Computed values

## MnTe (space group F-43m)
HSE results
mean atomic volume: 33 Å³ per atom
experimental value: MnTe (P63/mmc): volume 25.20 Å³/atom (diffraction)

## ordered Mg₀.₂₅Cd₀.₇₅Te (space group P3m1)
LDA results
heat of formation: -0.4 eV per atom

## InSiTi₂ (space group P4/mmm)
r²SCAN results
room-temperature resistivity: 31 micro-ohm cm

## Li₂MgRb₂Se₄Zn (space group C222)
GGA-PBEsol results
remark: doubtful
hole effective mass m_h* harmonically averaged over directions: 1.064 m₀

## Ge₂Rh (space group Fm-3m), on the lattice of RhSn2
r²SCAN results
wavenumber of the lowest-lying optical phonon at the Brillouin zone centre (negative if imaginary): 65.29 cm-1

## AlInLi₂Se₄ (space group I-4)
HSE results
θ_D from elastic constants: 239.8 K

## RhRuScZr (space group F-43m)
GGA-PBEsol results
heat of formation: -0.8 eV per atom

## AuBa₂Bi (space group Fm-3m)
GW (G₀W₀@r²SCAN) results
calculated VBM–CBM gap: 1.0 eV

## InS₂Sc (space group R-3m)
optB88-vdW results
hole effective mass m_h* harmonically averaged over directions: 0.296 m₀
polycrystalline shear modulus in the Voigt-Reuss-Hill approximation: 29.54 GPa
Hill Young's modulus E_H: 74.71 GPa
c11: 99.02 GPa
c12: 26.54 GPa

## Hf2Ti2O (space group P4/mmm), on the lattice of Hf2Zr2O
GGA-PBEsol results
wavenumber of the lowest-lying optical phonon at the Brillouin zone centre (negative if imaginary): 100.2 cm-1

## Al3Rh3Ni2PdZn3 (space group Imm2)
AM05 results
DOS near E_F (about ±0.4 eV): 0.400 states/eV per atom

## CsF₆Fe (space group R-3m)
HSE results
mean atomic volume: 18 Å³ per atom

## Ac4N2Se2O (space group Cm)
r²SCAN results
average ε_∞: 5.360
directionally averaged long-wavelength refractive index: 2.315

## Nb₅Zr (space group C2/m)
r²SCAN results
wavenumber of the lowest-lying optical phonon at the Brillouin zone centre (negative if imaginary): 105.3 cm-1

## CdF₄In₂ (space group I4/mmm)
LDA results
bulk modulus B_0: 50 GPa

## Cu₃Se₂ (space group R32)
GGA-PBEsol results
mean atomic volume: 16 Å³ per atom
experimental value: Cu3Se2 (P-421m): volume 17.54 Å³/atom (diffraction)

## In5As2Sb3 (space group R3m), +0.75% biaxial strain in the (11-20) plane
GGA-PBEsol results
remark: without LO-TO splitting
highest-frequency Γ mode without LO–TO splitting: 203 cm-1

## isoferroplatinum (FePt₃), -1.6% biaxial strain in the (001) plane
HSE results
remark: not the ground state
wavenumber of the lowest-lying optical phonon at the Brillouin zone centre (negative if imaginary): 109.0 cm-1

## NbNi₆Sn (space group P4/mmm)
GGA-PBEsol results
c33: 288.7 GPa
c44: 107.6 GPa
Poisson's ratio ν_H in the Hill approximation: 0.307
longitudinal acoustic velocity (polycrystalline average): 5.863 km s⁻¹
v_t (polycrystal): 3.092 km s⁻¹
θ_D from elastic constants: 447.4 K

## CuPbSc (space group F-43m)
HSE results
DOS near E_F (about ±0.2 eV): 0.117 states/eV per atom

## Cu₂Te₄VY (space group P2/m)
PET-OMat-S (machine-learned potential) results
mean atomic volume: 27 Å³ per atom

## Cd3ZnSe3Te (space group Pm), -2.4% biaxial strain in the (010) plane, other dimensions held
r²SCAN results
calculated VBM–CBM gap: 1.3 eV

## ScAgO2 (space group P63/mmc), at 12 GPa
PET-OMAD-S (machine-learned potential) results
mean atomic volume: 13 Å³ per atom

## NdOSbTa (space group P4/nmm)
PBEsol+SOC results
calculated VBM–CBM gap: 0.0 eV

## Hf3CP2 (space group Immm)
HSE results
heat of formation: -1.2 eV per atom

## MoNZr₂ (space group Immm)
optB88-vdW results
remark: doubtful: it includes the strain energy of another functional's geometry
heat of formation: -0.7 eV per atom

## Al₂Te₆Zn₃ (space group R3)
GGA-PBEsol results
low-frequency dielectric constant: 11

## Al₃Au₅CuZr₃ (space group Imm2)
GGA-PBEsol results
mean atomic volume: 17 Å³ per atom

## MgOSc₂Zr (space group P4/mmm)
MACE-MPA-0 (machine-learned potential) results
polycrystalline shear modulus in the Voigt-Reuss-Hill approximation: 53.76 GPa
Hill Young's modulus E_H: 137.2 GPa
c11: 142.3 GPa
c12: 79.57 GPa
c13: 77.94 GPa
c33: 163.0 GPa

## NaCl-type CsF, +2.25% biaxial strain in the (001) plane
GGA-PBEsol results
hole effective mass m_h* harmonically averaged over directions: 1.747 m₀
strain-induced change in total energy: 3.921 meV per atom
direction-averaged in-plane stress σ_ip (positive for tension): 1.025 GPa

## CuIrVW (space group Pmmm)
vdW-DF-cx results
DOS near E_F (about ±0.2 eV): 0.618 states/eV per atom
⟨v_F⟩: 4.389 10⁵ m/s

## S₅Ti₄ (space group I4/m)
r²SCAN results
wavenumber of the lowest-lying optical phonon at the Brillouin zone centre (negative if imaginary): -50.09 cm-1